DFT results

BiSb3Se2Te4, neutral antisite Sb on the Te sublattice (site 1 of 4) in a sheet, 20-atom cell; revPBE; computed widest gap near the Fermi level: 0.614 eV; computed gap between filled and empty levels: 0.000 eV
omeiite (OsAs2) (Pnnm); rev-vdW-DF2; computed widest gap near the Fermi level: 0.650 eV; computed gap between filled and empty levels: 0.650 eV [experiment: optical gap 0.9 eV (at 300 K, by optical reflection, on a polycrystal)]
hafnium diselenide, ultrathin sheet; HSE06; computed widest gap near the Fermi level: 1.168 eV; computed gap between filled and empty levels: 1.168 eV
triclinic ordered In0.5Ga0.5Se0.75Te0.25 (P1), neutral antisite Se on the Te sublattice, under +1% of biaxial strain in the (100) plane (on the ordered crystal's own axes), 32-atom cell; B3LYP; computed widest gap near the Fermi level: 1.130 eV; computed gap between filled and empty levels: 1.130 eV